DFT results

Calculations on Mg2LaPd(110) surface [No. 63] (slab thickness = 11.9 Å) with DFT (PBEsol) yield a work function of 3.60 eV.
Calculations on Hg4Zn6SeSTe8 [No. 8] with Stillinger-Weber (force field) yield a bulk modulus of 51 GPa.
Calculations on a Bi dopant on a Te site (BiTe) in SnTe2 [No. 12] (substitution level 1/16) with rVV10 yield a density of states within about 0.4 eV of the Fermi level of 0.638 states/eV per atom.
Calculations on LuCuIn(10-10) surface [No. 189] (slab thickness = 12.6 Å) with AM05 yield a work function of 3.01 eV.
Calculations on the (110) surface of La2RuPd [Fm-3m] (12.6 Å film) with mBEEF yield a density of states within about 0.2 eV of the Fermi level of 0.694 states/eV per atom.
Calculations on Fr2TlRhF6(110) surface [No. 225] (slab thickness = 9.8 Å) with r2SCAN meta-GGA yield an ionization potential of 5.04 eV.
With DFT (PBEsol), we obtain for BaScSi(100) surface [No. 129] (slab thickness = 4.8 Å) a surface energy of 0.82 J/m².
With HSE06+D3, we obtain for a sheet of Sn3ZnO4 [Amm2] (1 layer) a calculated smallest direct gap of 3.464 eV.
With HISS, we obtain for NbWMo2(110) surface [No. 216] (slab thickness = 9.0 Å) a calculated band gap of 0.00 eV.
Calculations on the (111) surface of ceria (CeO2) (slab thickness = 9.3 Å) with HISS yield an ionization potential of 7.79 eV. In experiments on CeO2 (Fm-3m), the ionisation energy is 7.55 eV (film, (111) face, photoelectron spectroscopy).
With r2SCAN meta-GGA, we obtain for Ba2CuZn(10-10) surface [No. 194] (slab thickness = 11.5 Å) a work function of 2.56 eV.
With DFT (PBEsol), we obtain for RhNi3 [I4/mmm] a volume of 11.3 Å³ per atom.
With DFT (PBEsol), we obtain for neutral antisite Ca on the Bi sublattice (CaBi) in Ca4PtBiO [No. 107] (supercell size: 35 atoms) a density of states within about 0.4 eV of the Fermi level of 0.439 states/eV per atom.
With HSE06 hybrid DFT, we obtain for the (001) surface of TaRh2 [Pnma] (8.2 Å film) a calculated band gap of 0.00 eV.
Calculations on Y2Sc4Ge3O2 [I4/mmm] with DFT (PBEsol) yield an elastic constant C33 of 189.2 GPa, an elastic constant C44 of 57.15 GPa and a Poisson's ratio (Hill average) of 0.233.
With DFT (PBEsol), we obtain for a slab model of the (100) surface of BaRhPdSb2 (thickness: approx. 9 Å, indexing: ordered cell) a work function of 3.87 eV.
With DFT (PBEsol), we obtain for La2Zr3Zn2 [No. 160] a volume of 23.6 Å³ per atom.
With DFT (PBEsol), we obtain for neutral antisite Mg on the Zr sublattice (MgZr) in Mg2ZrO4 [No. 227] (supercell size: 28 atoms) a net spin moment of the cell of 2 μB and a largest spin moment on one atom of 0.342 μB.
With r2SCAN meta-GGA, we obtain for NiPd3Au3In2 [No. 8] a formation energy of -0.29 eV per atom.
Calculations on Ti2Mo5 [R-3m] with DFT (PBEsol) yield a lowest optical phonon at the zone centre (negative if imaginary) of 155.6 cm⁻¹.
With SCAN+rVV10, we obtain for Ba3Zr2TaO9 [No. 164] a density of states within about 0.4 eV of the Fermi level of 0.188 states/eV per atom.
With r2SCAN meta-GGA, we obtain for a Cs dopant on a K site (CsK) in FrK2As [No. 225] (substitution level 1/16) a substitution energy of 0.17 eV.
With r2SCAN meta-GGA, we obtain for Cu4ZrS4 [No. 121] (remark: doubtful) a hole mass (harmonic mean over directions) of 1.560 m_e.
Calculations on Mn2Hf2ZrS8 [C2] with PET-OMat-S (machine-learned potential) yield a volume of 21.6 Å³ per atom.
Calculations on a sheet of Zr3TiTe8 [R-3m] (3 layers) with r2SCAN+SOC yield a work function of 4.98 eV.
With rev-vdW-DF2, we obtain for AgBiOS [P4/nmm] a volume of 17.8 Å³ per atom.
With r2SCAN meta-GGA, we obtain for Zr5TiSn2 [Pm] a volume of 21.7 Å³ per atom.
Calculations on ScSbTe(010) surface [No. 62] (slab thickness = 8.1 Å) with r2SCAN meta-GGA yield a work function of 4.72 eV.
With rVV10, we obtain for a Bi dopant on a Mg site (BiMg) in MgTiF6 [No. 225] (substitution level 1/4) a calculated widest gap near the Fermi level of 3.793 eV and a calculated gap between filled and empty levels of 0.000 eV.
With HSE06 hybrid DFT, we obtain for Zr2TaGe2 [P4/mbm] a density of states within about 0.4 eV of the Fermi level of 0.352 states/eV per atom.
With HSE06 hybrid DFT, we obtain for HfCu2(10-11) surface [No. 191] (slab thickness = 6.7 Å) a calculated band gap of 0.00 eV.
Calculations on Ti3VC3(001) surface [No. 63] (slab thickness = 6.5 Å) with DFT-LDA yield a work function of 4.45 eV.